Computed values

r2SCAN predicts that EuRhCu4 [P-6m2] has a cell volume per atom of 15.4 Å³ per atom. r2SCAN predicts that trigonal MgRh2P2 (magnesium rhodium phosphide) [P3221, trigonal] has a cell volume per atom of 16.7 Å³ per atom. r2SCAN predicts that Li3Rh3In2 [Pn-3m] has a cell volume per atom of 14.9 Å³ per atom. PBE gives cubic Ba2NiRhO6 (barium nickel rhodium oxide) [Fm-3m, cubic] a cell volume per atom of 13.1 Å³ per atom. r2SCAN gives Gd3Ir2In3Bi [P-6] a cell volume per atom of 23.5 Å³ per atom. r²SCAN+rVV10 predicts that tetragonal Sr2RhTaO6 (strontium rhodium tantalum oxide) [I4/m, tetragonal] has a cell volume per atom of 12.4 Å³ per atom. r²SCAN+U gives tetragonal Hg2SiO4 [I41/a, tetragonal] a cell volume per atom of 17.7 Å³ per atom. r2SCAN gives rhombohedral Sr2BeN2 (strontium beryllium nitride) [R-3m, rhombohedral] a cell volume per atom of 20.3 Å³ per atom. PBE gives NiFe2O2F4 [C2/m] a cell volume per atom of 11.2 Å³ per atom. r2SCAN predicts that cubic Gd-Pd-Bi compound GdPd6Bi [Fm-3m, cubic] has a cell volume per atom of 17.3 Å³ per atom. r2SCAN predicts that monoclinic Na(NH3)BH4 [Cc, monoclinic] has a cell volume per atom of 9.7 Å³ per atom. r2SCAN gives monoclinic Pb2LuOsO6 (lead lutetium osmium oxide) [P21/c, monoclinic] a cell volume per atom of 13.7 Å³ per atom. r2SCAN gives Ba2MnFeO6 [R-3m] a cell volume per atom of 12.9 Å³ per atom. r²SCAN+rVV10 predicts that hexagonal Ra2MgMoO6 (radium magnesium molybdenum oxide) [P63mc, hexagonal] has a cell volume per atom of 14.3 Å³ per atom. r²SCAN+U predicts that cubic Ba2FeTaO6 (barium iron tantalum oxide) [Fm-3m, cubic] has a cell volume per atom of 13.4 Å³ per atom. r²SCAN+rVV10 gives orthorhombic CuSi2O5 [Cmc21, orthorhombic] a cell volume per atom of 12.9 Å³ per atom. r²SCAN+U gives LiCo3O5 [P-1] a cell volume per atom of 9.1 Å³ per atom. r2SCAN gives monoclinic CrVO4 (chromium vanadium oxide) [C2, monoclinic] a cell volume per atom of 10.8 Å³ per atom. In experiments on CrVO4 (Cmcm), the volume is 11.38 Å³/atom (diffraction). PBE predicts that Ruddlesden–Popper Cs2CdCl4 [I4/mmm, tetragonal] has a cell volume per atom of 35.4 Å³ per atom. When it is measured, the volume is 33.36 Å³/atom (diffraction). r²SCAN+D4 predicts that claudetite II (As2O3) [P21/c, monoclinic] has a cell volume per atom of 16.8 Å³ per atom. In experiments on it, the volume is 15.30 Å³/atom (diffraction). HSE06+D3 predicts that orthorhombic KAuSe (potassium gold selenide) [Cmcm, orthorhombic] has a cell volume per atom of 27.3 Å³ per atom. When it is measured, the volume is 29.27 Å³/atom (diffraction). r2SCAN gives hexagonal NbV6Ge6 (niobium vanadium germanide) [P6/mmm, hexagonal] a cell volume per atom of 14.8 Å³ per atom. PBEsol predicts that monoclinic RbLu2TaO6 (rubidium lutetium tantalum oxide) [P21, monoclinic] has a cell volume per atom of 13.2 Å³ per atom. r²SCAN+rVV10 gives orthorhombic RbOH·H2O [Cmc21, orthorhombic] a cell volume per atom of 11.1 Å³ per atom.